Computed values

Calculations on Na₃AgAu₂C₆ (space group C2/m) with DFT-r2SCAN yield a static relative permittivity of 6.8.
With DFT-PBEsol, we obtain for magnesium gallium oxide (MgGa₂O₄) (space group Cmcm) a static relative permittivity of 35.1. In the lab, MgGa2O4 (alloy, Fd-3m) shows a static permittivity of 9.4 (microwave Hakki-Coleman resonator).
Calculations on Mg2TaN3 (space group C2/m) with DFT-PBEsol yield a static relative permittivity of 53.6.
Calculations on KLaO₂ (space group P6₃/mmc) with r²SCAN+D3(BJ)-ATM yield a static relative permittivity of 16.9.
With DFT-r2SCAN, we obtain for moganite (SiO2) (space group C2/c) (+0.5% biaxial strain in the (010) plane) a static relative permittivity of 4.4. Experiment gives unstrained SiO2 (phase not stated) a static permittivity of 3.9.
Calculations on Ca₂LaTaO₆ (space group R3̄) (-1.6% biaxial strain in the (0001) plane) with DFT-PBEsol yield a static relative permittivity of 28.4. When unstrained Ca(La0.5Ta0.5)O3 (alloy, perovskite, P21/c) is measured, the static permittivity is 23 (ceramic, microwave frequency).
With DFT-PBEsol, we obtain for Cs₃Rb₂AuSb₂ (space group R3̄m) a static relative permittivity of 14.3.
With DFT-r2SCAN, we obtain for Ca4MgZnP2As2 (space group Cm) a static relative permittivity of 15.5.
Calculations on cadmium thioindate (CdIn₂S₄) (space group I4̄2m) (+1.5% shear strain between [001] and [100]) with DFT-r2SCAN yield a static relative permittivity of 9.0. In experiments on unstrained CdIn2S4 (Fd-3m), the static permittivity is 17.
Calculations on ordered Mg₀.₂₅Cd₀.₂₅Zn₀.₅S (space group R3m) (-3.6% uniaxial strain along [11-20], other dimensions held) with DFT-r2SCAN yield a static relative permittivity of 7.9.
With DFT-PBEsol, we obtain for Rb₃LuBrCl₅ (space group P1) a static relative permittivity of 6.9.
With DFT-PBEsol, we obtain for BeCd₅Te₆ (space group R3) (remark: doubtful) a static relative permittivity of 11.2.
With PBEsol+D4, we obtain for RbKMgH₄ (space group I4mm) a static relative permittivity of 7.6.
Calculations on Cd₂BeSSe₂ (space group P3m1) with DFT-PBEsol (remark: doubtful) yield a static relative permittivity of 10.2.
Calculations on α-copper(I) gallium oxide (+0.8% uniaxial strain along [0001]) with DFT-PBEsol yield a static relative permittivity of 10.6.
Calculations on dimagnesium silicate (Mg₂SiO₄) (space group I4̄2d) (at 1.5 GPa) with DFT-r2SCAN yield a static relative permittivity of 8.9. Experiment gives Mg2SiO4 (forsterite, Pnma) at ambient pressure a static permittivity of 6.2 (298 K).